DFT results

| compound | symmetry | case | theory | result | measured |
|---|---|---|---|---|---|
| Cd6MgSe3Te4 | R3m | - | TM | calculated smallest direct gap 0.495 eV | - |
| AgTl2TaO4 | Cm | - | HSE06 | calculated smallest direct gap 3.537 eV | - |
| RbO2Cl | Cmcm | +1% biaxial strain in the (001) plane, other dimensions held | LDA | calculated smallest direct gap 2.591 eV | - |
| ScCuSe2 | Pnma | - | r2SCAN | calculated smallest direct gap 1.298 eV | - |
| 2H-aluminum nitride | - | applied [0001]–[1-100] shear of +2.25% | PBE0 | calculated smallest direct gap 6.481 eV | unstrained AlN (wurtzite, P63mc): band gap = 6.2 eV (300 K, direct) |
| CsRbLi2Te2 | P4mm | at the lattice parameters of CsKLi2Te2 | HSEsol | calculated smallest direct gap 3.133 eV | - |
| Ga4CN2O | I-42m | at the lattice parameters of Al4CN2O | B1WC | calculated smallest direct gap 3.326 eV | - |
| Si3Ge2Sn | I-4m2 | ε_[001] = +1.2%, uniaxial | B3LYP | calculated smallest direct gap 1.384 eV | - |
| scandium dioxide (ScO2) | C2/m | ε_[100] = +3%, uniaxial | PBEsol | calculated smallest direct gap 3.349 eV | - |
| Mg3Zn2O5 | I4/mmm | pressure: 6 GPa | evGW0@r²SCAN | calculated smallest direct gap 6.062 eV | - |
| Ca2MgN2 | C2/m | at the lattice parameters of Ca2MnN2 | r²SCAN+rVV10 | calculated smallest direct gap 0.442 eV | - |
| tetragonal SrC2 | I4/mmm | - | HSE06 | calculated smallest direct gap 3.826 eV | - |
| monoclinic HfO2 | P21/c | - | GLLB-SC | calculated smallest direct gap 7.095 eV | smallest direct gap = 5.61 eV (monoclinic, powder, 300 K, diffuse reflectance) |
| GaAlB2P4 | Pm | -2.4% biaxial strain in the (100) plane, other dimensions held | MGGAC | calculated smallest direct gap 1.006 eV | - |
| LiNbO3-type magnesium metasilicate | - | pressure: 4.5 GPa | HSE06 | calculated smallest direct gap 7.901 eV | MgSiO3 (enstatite, Pbca) at ambient pressure: band gap = 8.8 eV (300 K, normal-incidence specular reflectance) |
| SbTeCl | C2/m | at the lattice parameters of SbSeCl | mBJ | calculated smallest direct gap 1.184 eV | - |
| Sr2CAs2ClBr | Cm | ε_[010] = -0.5%, uniaxial | LDA | calculated smallest direct gap 1.401 eV | - |
| InAlBSb3 | Pmn2_1 | - | HSE06 | calculated smallest direct gap 0.711 eV; hole mass (harmonic mean over directions) 0.124 m_e | - |
| B4P3Sb | P3m1 | uniaxial strain ∥ [1-100]: +1%, transverse dimensions constant | GFN1-xTB (tight binding) | calculated smallest direct gap 1.481 eV | - |
| MgZnO2 | I4_1/amd | ε_[001] = -2.4%, uniaxial | r2SCAN | calculated smallest direct gap 4.012 eV | MgZnO2 (alloy, P63mc): band gap = 4.5 eV (film) |
| NaLiZrSe3 | C2/m | +1.6% biaxial strain in the (001) plane | HSE06 | calculated smallest direct gap 2.197 eV; energy relative to the unstrained cell 3.284 meV/atom; mean in-plane stress, positive in tension 1.436 GPa | - |
| Ag3Mg2BiO6 | C2/m | - | HISS+SOC | calculated smallest direct gap 2.339 eV | - |
| Cs2SnCl3Br | I4mm | - | PBEsol | calculated smallest direct gap 1.327 eV | - |
| BaPtSO6 | P312 | - | GW (G0W0 from HSE06) | calculated smallest direct gap 4.822 eV | - |